Simulation summary

compound, symmetry, case, functional, remark, result, experiment
Cs2MnBr6, Fm-3m, "Bi substituting for Mn, 1 in 4", B1WC, -, calculated widest gap in the density of states around EF 0.962 eV; calculated gap between the highest occupied and lowest unoccupied levels 0.759 eV; cell spin magnetic moment 10 Bohr magnetons; largest on-site spin moment 3.389 Bohr magnetons, -
indium aluminum phosphide (In4Al3P7), R3m, -, HSE06, -, calculated widest gap in the density of states around EF 1.781 eV; calculated gap between the highest occupied and lowest unoccupied levels 1.781 eV, -
Mo2STe3, Pmm2, -, r2SCAN+rVV10, -, calculated widest gap in the density of states around EF 0.534 eV; calculated gap between the highest occupied and lowest unoccupied levels 0.534 eV, -
orthorhombic ZnSiN2, Pna21, "Sn substituting for Zn, 1 in 8", HSE06, -, calculated widest gap in the density of states around EF 2.254 eV; calculated gap between the highest occupied and lowest unoccupied levels 2.179 eV, -
SrClBr, P4/nmm, -, evGW0@r2SCAN, -, calculated widest gap in the density of states around EF 6.451 eV; calculated gap between the highest occupied and lowest unoccupied levels 6.451 eV, -
CaOBr, -, "tellurium substituting for bromine in a sheet, 1 in every 8 substituted", HSE06, doubtful: two programs disagree under PBEsol, calculated widest gap in the density of states around EF 1.464 eV, -
Cd2SeTe, P3m1, -, RS-DDH, -, calculated widest gap in the density of states around EF 1.141 eV; calculated gap between the highest occupied and lowest unoccupied levels 1.141 eV, -
GaB4P4Sb, I-4, "neutral vacant phosphorus site, 30 atoms/cell", B3LYP, "doubtful: the moment doesn't fit the electron count, so bands are partly filled on this k-mesh", calculated widest gap in the density of states around EF 0.664 eV; calculated gap between the highest occupied and lowest unoccupied levels 0.000 eV; cell spin magnetic moment 0.750 Bohr magnetons; largest on-site spin moment 0.268 Bohr magnetons, -
barium scandium bismuth oxide (Ba2ScBiO6), R-3, "neutral vacant barium site, 30 atoms/cell", LDA, "doubtful: the moment doesn't fit the electron count, so bands are partly filled on this k-mesh", calculated widest gap in the density of states around EF 1.969 eV; calculated gap between the highest occupied and lowest unoccupied levels 0.000 eV, -
indium tin sulfide (In2SnS5), P1, "selenium substituting for sulfur (site 2 of 5), 1 in every 20 substituted", DD-RSH-CAM, -, calculated widest gap in the density of states around EF 3.157 eV; calculated gap between the highest occupied and lowest unoccupied levels 3.157 eV, -
zinc tantalum nitride (ZnTa2N4), Fd-3m, "neutral vacant tantalum site, 28 atoms/cell", PBEsol, -, calculated widest gap in the density of states around EF 0.664 eV; calculated gap between the highest occupied and lowest unoccupied levels 0.000 eV, -
zinc gallium aluminum sulfide (ZnGaAlS4), I-4, -, PBEsol+D3(BJ), -, calculated widest gap in the density of states around EF 2.803 eV; calculated gap between the highest occupied and lowest unoccupied levels 2.803 eV, -
Mg2SiO4, P-3m1, "platinum substituting for magnesium (site 2 of 2), Pt doping level: 6.25%", HSEsol, -, calculated widest gap in the density of states around EF 3.048 eV; calculated gap between the highest occupied and lowest unoccupied levels 3.048 eV; cell spin magnetic moment 2 Bohr magnetons; largest on-site spin moment 1.330 Bohr magnetons, "undoped Mg2SiO4 (forsterite, Pnma): band gap 8.7 eV (300 K, normal-incidence specular reflectance)"
rubidium calcium chloride (RbCaCl3), R3c, "neutral vacant chlorine site, 30 atoms/cell", HISS, -, calculated widest gap in the density of states around EF 4.917 eV; calculated gap between the highest occupied and lowest unoccupied levels 1.029 eV; cell spin magnetic moment 1 Bohr magnetons; largest on-site spin moment 0.054 Bohr magnetons, -
SrSbAsO6, P312, "neutral hydrogen interstitial defect, 27 atoms/cell", r²SCAN, -, calculated widest gap in the density of states around EF 2.431 eV; calculated gap between the highest occupied and lowest unoccupied levels 0.666 eV, -
cesium calcium selenide (Cs2CaSe2), C2/c, "neutral oxygen interstitial defect, 30 atoms/cell", HSE12s, -, calculated widest gap in the density of states around EF 3.201 eV; calculated gap between the highest occupied and lowest unoccupied levels 3.201 eV, -
rubidium potassium iridium hydride (RbK2IrH6), Fm-3m, "cesium substituting for rubidium, 1 in every 4 substituted", DD-RSH-CAM, -, calculated widest gap in the density of states around EF 6.321 eV; calculated gap between the highest occupied and lowest unoccupied levels 6.321 eV, -
Ta2Mo3S10, -, "neutral S-on-Mo antisite (site 3 of 3) in a sheet, 30-atom cell", optB88-vdW, -, calculated widest gap in the density of states around EF 0.605 eV; calculated gap between the highest occupied and lowest unoccupied levels 0.000 eV, -
clinopyroxene MgGeO3, C2/c, -, LDA+U, -, calculated widest gap in the density of states around EF 2.682 eV; calculated gap between the highest occupied and lowest unoccupied levels 2.682 eV, "MgGeO3 (Pbca): optical gap 5.68 eV (polycrystal, 295 K, diffuse reflectance)"
Sr2CaP2O8, R-3m, "Sn substituting for P, 1 in 8", HSE06, -, calculated widest gap in the density of states around EF 5.670 eV; calculated gap between the highest occupied and lowest unoccupied levels 0.631 eV; cell spin magnetic moment 1 Bohr magnetons; largest on-site spin moment 0.621 Bohr magnetons, -
magnesium cadmium zinc sulfide (MgCd6ZnS8), P-42m, -, HSE06, -, calculated widest gap in the density of states around EF 2.513 eV; calculated gap between the highest occupied and lowest unoccupied levels 2.513 eV, -
B2CS, I-42d, "zinc substituting for boron, 1 in every 32 substituted", r²SCAN, -, calculated widest gap in the density of states around EF 1.367 eV, -
orthorhombic Cd2SnO4, -, "germanium substituting for cadmium, Ge doping level: 6.25%", HSE03, -, calculated widest gap in the density of states around EF 1.141 eV; calculated gap between the highest occupied and lowest unoccupied levels 1.141 eV, -
cadmium vanadium oxide (CdVO3), Pnma, "neutral vacant oxygen site (4-fold site), 40 atoms/cell", HSE06, -, calculated widest gap in the density of states around EF 2.570 eV; calculated gap between the highest occupied and lowest unoccupied levels 2.570 eV; cell spin magnetic moment 8 Bohr magnetons; largest on-site spin moment 0.790 Bohr magnetons, -
Cd3ZnS2Te2, Pmm2, "neutral tellurium antisite on the cadmium site (next to 4 S), 32 atoms/cell", CAM-B3LYP, -, calculated widest gap in the density of states around EF 3.474 eV; calculated gap between the highest occupied and lowest unoccupied levels 3.474 eV; cell spin magnetic moment 2 Bohr magnetons; largest on-site spin moment 0.782 Bohr magnetons, -
beryllium zinc telluride (Be3ZnTe4), P-43m, "boron substituting for beryllium, B doping level: 8.33%", HISS, "doubtful: the cells may be in different spin or electronic states, so their differences needn't come from the stated change", calculated widest gap in the density of states around EF 1.838 eV; calculated gap between the highest occupied and lowest unoccupied levels 0.320 eV, -
NaO4I, C2/c, "lithium substituting for sodium, 1 in every 4 substituted", SCAN, -, calculated widest gap in the density of states around EF 2.385 eV; calculated gap between the highest occupied and lowest unoccupied levels 2.385 eV, -
Sr2CdTeO6, C2/m, -, r²SCAN, -, calculated widest gap in the density of states around EF 2.517 eV; calculated gap between the highest occupied and lowest unoccupied levels 2.517 eV, "Sr2CdTeO6 (P21/c): band gap 3.8 eV (powder, diffuse reflectance)"
Li2TlSbBr6, R-3, -, DD-PBE0, -, calculated widest gap in the density of states around EF 3.759 eV; calculated gap between the highest occupied and lowest unoccupied levels 3.759 eV, -
magnesium vanadium oxide (MgVO3), Cmcm, "manganese substituting for vanadium, 1 in every 8 substituted", DD-RSH-CAM, -, calculated widest gap in the density of states around EF 4.913 eV; calculated gap between the highest occupied and lowest unoccupied levels 4.913 eV; cell spin magnetic moment 10 Bohr magnetons; largest on-site spin moment 3.384 Bohr magnetons, -
KNaPdSe2, Cmc21, "Fe substituting for Pd, 1 in 6", PBE0, -, calculated widest gap in the density of states around EF 2.170 eV; calculated gap between the highest occupied and lowest unoccupied levels 2.170 eV; cell spin magnetic moment 4 Bohr magnetons; largest on-site spin moment 3.579 Bohr magnetons, -
beryllium phosphide (BeP2), C2/c, -, HSE06, -, calculated widest gap in the density of states around EF 1.570 eV; calculated gap between the highest occupied and lowest unoccupied levels 1.570 eV, -